When Ti2IrNiSi2 (P21/m) ([001] axis strained uniaxially by +1.5%) is calculated with r²SCAN, the computed band gap is 0.00 eV. We ran PBEsol on Fe2Co3PtNi2 (Pmmm) and found that its net magnetic moment μ is 1.48 Bohr magnetons per atom. When InH2F (P4/mmm) is calculated with PW91, the E_form is -0.68 eV/atom. When ordered Cd0.8Zn0.2Se0.4Te0.6 (Imm2) is calculated with PBEsol, the unit-cell edge length a is 4.425 angstrom, the length of lattice vector b is 4.426 angstrom, the c lattice constant is 31.13 angstrom, the mass per unit volume is 5.751 g/cm³ and the mean distance to the closest neighbouring atom is 2.678 angstrom. We ran WC on Hf2VCN2 (Imm2) (remark: not the ground state; doubtful) and found that its near-Fermi-level density of states (DOS, window half-width ≈ 0.2 eV) is 0.484 states/eV per atom. We ran PBE on TaNbHf3Mn (R3m) and found that its mass per unit volume is 12.47 g/cm³, its mean distance to the closest neighbouring atom is 2.591 angstrom, its unit-cell edge length a is 5.883 angstrom, its c lattice constant is 11.52 angstrom and its average of the 6 shortest interatomic distances from the Hf site is 2.816 angstrom. When NaGe3 (Pm-3m) is calculated with PBE (remark: doubtful), the average electron speed at the Fermi level is 7.330 10⁵ m/s. We ran PBE on SnGeSe4 (I-4) (+1.5% biaxial strain in the (001) plane) and found that its lowest zone-center optical phonon frequency (negative if imaginary) is 40.97 1/cm, its average electronic part of the relative permittivity is 6.829 and its long-wavelength refractive index n_∞ averaged over polarisation directions is 2.613. We ran LDA on Cs2GeBrI5 (I4mm) and found that its Hill-averaged shear modulus G_H is 7.35 GPa, its Young's modulus E in the Hill approximation is 19.40 GPa, its elastic constant C11 is 30.98 GPa, its elastic constant C12 is 9.14 GPa, its elastic constant C13 is 14.49 GPa and its elastic constant C33 is 23.84 GPa. We ran MACE-MPA-0 (machine-learned potential) on FeCr2S2Se2 (C2/m) (+1.6% biaxial strain in the (001) plane) and found that its strain energy is 2.662 meV per atom and its average of the two in-plane principal stresses (tension taken as positive) is 1.497 GPa. When a sheet of ZrS2 (on the lattice of TaS2) is calculated with PBEsol, the near-Fermi-level density of states (DOS, window half-width ≈ 0.2 eV) is 0.202 states/eV per atom. We ran PBE+D3(BJ)-ATM on beta-GaN (biaxially strained by +2.4% in the (001) plane) and found that its ε(0) is 11.1. In experiments on unstrained GaN (zincblende, F-43m), the static permittivity is 9.4 (300 K). When HInO2 (Pmn21) is calculated with r2SCAN+D4, the hole eff. mass (directional harmonic avg.) is 1.138 m_0. We ran PBE on Co2Ag2Al3 (Cm) ([001] axis strained uniaxially by +1%) and found that its near-Fermi-level density of states (DOS, window half-width ≈ 0.2 eV) is 0.494 states/eV per atom, its strain energy is 0.469 meV per atom and its σ (uniaxial, tension positive) is 1.079 GPa. When ordered Pt2Ge0.5Si0.5 (P-6m2) (fixed Ni4GeSi cell) is calculated with PBE, the near-Fermi-level density of states (DOS, window half-width ≈ 0.2 eV) is 0.391 states/eV per atom. We ran PBE on ordered Cd0.25Hg0.75S0.25Te0.75 (Pmm2) (+2.25% strain along [100], no Poisson relaxation) and found that its strain energy is 2.886 meV per atom and its σ (uniaxial, tension positive) is 1.228 GPa. We ran PBEsol on Al3Te4 (Fd-3m) (fixed In3Te4 cell) (remark: without LO-TO splitting) and found that its highest phonon wavenumber at q = 0 (without LO–TO splitting) is 248 1/cm. When 2H-SiC (P63mc) (-0.5% uniaxial strain along [11-20]) is calculated with PBEsol, the unit-cell edge length a is 3.076 angstrom, the c lattice constant is 5.053 angstrom, the mass per unit volume is 3.226 g/cm³, the mean distance to the closest neighbouring atom is 1.880 angstrom, the shortest C–neighbor distance in the first coordination shell is 1.880 angstrom and the longest C–neighbour distance in the first coordination sphere is 1.897 angstrom. Experiment gives unstrained SiC (2H wurtzite, P63mc) a density of 3.2 g/cm³ (single crystal, X-ray density, X-ray diffraction). Experiment gives unstrained SiC (2H, P63mc) a = 3.076, c = 5.048 Å. We ran PBEsol on Sc4InN5 (I4/mmm) (+3% uniaxial strain along [110], other dimensions held) and found that its σ (uniaxial, tension positive) is 9.703 GPa. When La2ScAlO6 (I4/m) (biaxially strained by +1.6% in the (001) plane) is calculated with PBE, the electron band mass is 0.73 m_0. We ran PBE on Ge3N4 (I-43d) (biaxially strained by -0.75% in the (111) plane) (remark: doubtful) and found that its hole eff. mass (directional harmonic avg.) is 1.502 m_0. We ran r²SCAN on rock-salt ScS (Fm-3m) (-1.5% biaxial strain in the (110) plane) and found that its computed band gap is 0.00 eV. When unstrained ScS (Fm-3m) is measured, the band gap is 0 eV (metallic, no gap). When ordered ZnS0.25Se0.25Te0.5 (Cm) is calculated with HSE06@PBE, the computed band gap is 1.26 eV. We ran LDA on CdZn5O6 (Cm) (+1.6% strain along [001], no Poisson relaxation) and found that its computed smallest valence-to-conduction band gap at the same k-point is 0.536 eV. We ran PBE on reidite (ZrSiO4) and found that its unit-cell edge length a is 4.772 angstrom, its c lattice constant is 10.62 angstrom, its mass per unit volume is 5.035 g/cm³ and its mean distance to the closest neighbouring atom is 1.748 angstrom. Experiment gives it a = 4.73, c = 10.48 Å (scheelite type) and a density of 5.19 g/cm³ (scheelite type). We ran r²SCAN on Cr3TlB4 (Pmmm) (remark: doubtful) and found that its E_form is -0.03 eV/atom. When MgNiFe4O8 (R3m) is calculated with WC, the near-Fermi-level density of states (DOS, window half-width ≈ 0.4 eV) is 0.411 states/eV per atom, the spin polarization near E_F is -14.77 % and the max. atomic spin moment m_s is 3.824 Bohr magnetons. We ran PBEsol on PdCo3 (R-3m) (-2.25% (0001) biaxial strain, out-of-plane dimension fixed) and found that its near-Fermi-level density of states (DOS, window half-width ≈ 0.2 eV) is 1.097 states/eV per atom, its average electron speed at the Fermi level is 3.003 10⁵ m/s, its spin polarization near E_F is -69.75 % and its max. atomic spin moment m_s is 1.728 Bohr magnetons. We ran PET-OMAD-S (machine-learned potential) on Ta2Nb2TiC5 (Cm) and found that its average volume per atom is 10.8 Å3/atom. We ran PBEsol on CoAgCuPd (P3m1) (+2.4% (0001) biaxial strain, out-of-plane dimension fixed) and found that its mean distance to the closest neighbouring atom is 2.538 angstrom, its shortest Co–neighbor distance in the first coordination shell is 2.448 angstrom and its longest Co–neighbour distance in the first coordination sphere is 2.717 angstrom. When a sheet of Si3C5 (+0.8% biaxial strain in its plane) is calculated with PBE, the strain energy is 2.131 meV per atom and the average in-plane stress (tensile positive) is 2.194 N/m. We ran PET-OMat-S (machine-learned potential) on V2CSi (R-3m) (remark: without LO-TO splitting) and found that its highest phonon wavenumber at q = 0 (without LO–TO splitting) is 702 1/cm.